First-principles data

Task: estimate the PET-OMAD-S (machine-learned potential) result for cubic K (space group Im-3m).
Answer: volume 70.6 Å³/atom
In experiments on it, the volume is 71.77 Å³/atom (66 K, diffraction).

Q: What does PET-MAD-S 1.6 (machine-learned potential) give for TaW2CN2 (space group P-6m2)?
A: The ΔHf is -0.59 eV atom⁻¹.

Q: What does r2SCAN give for cubic ZnLa (space group Pm-3m) (at the lattice parameters of YZn)?
A: The electronic density of states near the Fermi level (within about 0.2 eV) is 0.794 states/eV per atom and the Fermi-surface average of vF is 5.652 10⁵ m/s.

Q: What does PBEsol give for cubic Laves phase LuAl2 (space group Fd-3m)?
A: The ρ(300 K) is 25.1 μΩ·cm.

Task: estimate the GW (G₀W₀@PBE) result for zinc-blende BN (biaxially strained by -4.5% in the (001) plane, cell otherwise fixed).
Answer: calculated Eg^dir 11.31 eV
Measurements on BN (hexagonal layered, P63/mmc) find a smallest direct gap of 6.36 eV (film, 300 K, photocurrent excitation spectroscopy).

Task: estimate the PBEsol result for HfW3Al2C2 (space group P3m1).
Answer: electronic density of states near the Fermi level (within about 0.2 eV) 0.388 states/eV per atom, modulus of rigidity (Hill average) 124.6 GPa, Hill Young's modulus EH 310.2 GPa, c11 345.2 GPa, c12 100.1 GPa and c13 149.3 GPa

Task: estimate the PBEsol result for tetragonal Pd3Mo (space group I4/mmm).
Answer: bulk modulus B0 244 GPa

Q: What does GFN1-xTB (tight binding) give for cubic Sn3Ge5 (space group P-43m)?
A: The ΔH_mix from the Fd-3m end members Ge and Sn is -183.4 meV per atom.

Task: estimate the PBEsol result for rock-salt PbTe (space group Fm-3m) ((001) in-plane biaxial strain of +1.5%) (remark: without LO-TO splitting).
Answer: highest optical phonon frequency at Γ 45 cm-1
Experiment gives unstrained PbTe (Fm-3m) a highest zone-centre phonon of 31.69 cm⁻¹ (300 K, zone-centre TO phonon).

Q: What does PBEsol give for gamma′-Co3Ta (+2% strain along [001], no Poisson relaxation)?
A: The electronic density of states near the Fermi level (within about 0.2 eV) is 1.014 states/eV per atom, the Fermi-surface average of vF is 2.470 10⁵ m/s, the intraband plasma frequency ωp (isotropic average) is 4.313 eV, the ħω_p,ab is 4.304 eV, the intraband plasma energy for polarisation parallel to the c axis is 4.331 eV and the mean ρ0 × λ over crystal directions is 9.540 10⁻¹⁶ Ω m².

Q: What does LDA give for B1 ScS?
A: The volume is 16.6 Å³/atom.
In the lab, it shows a volume of 17.23 Å³/atom (diffraction).

Q: What does PBEsol give for tetragonal NbTa (space group P4/nmm)?
A: The ρ(300 K) is 17.0 μΩ·cm.
When Nb0.5Ta0.5 (alloy, Im-3m) is measured, the resistivity is 16.66 μΩ cm (300 K, drawn wire).

Q: What does PBEsol give for hexagonal SnAgAu2 (space group P-6m2)?
A: The D_calc is 12.18 g/cm3.

Q: What does PBE give for cubic LaSe (space group Fm-3m) (at the lattice parameters of LaS)?
A: The electronic density of states near the Fermi level (within about 0.2 eV) is 0.543 states/eV per atom, the Fermi-surface average of vF is 7.458 10⁵ m/s, the modulus of rigidity (Hill average) is 38.82 GPa, the Hill Young's modulus EH is 104.4 GPa, the c11 is 277.0 GPa and the c12 is 29.00 GPa.

Q: What does PBEsol give for rhombohedral perovskite AlLaO3 (external pressure of 9 GPa) (remark: doubtful: the differences between the cells may be largely numerical noise or rounding)?
A: The c11 is 261.4 GPa, the c12 is 303.9 GPa and the c44 is 87.34 GPa.
Measurements on AlLaO3 (R-3c) at ambient pressure find a C11 of 337 GPa (Brillouin scattering and ultrasound), a C12 of 151 GPa (Brillouin scattering and ultrasound) and a C44 of 121 GPa (Brillouin scattering and ultrasound).

Q: What does r2SCAN give for D022 Al3V (+4.5% axial strain in the [110] direction)?
A: The volume is 14.9 Å³/atom.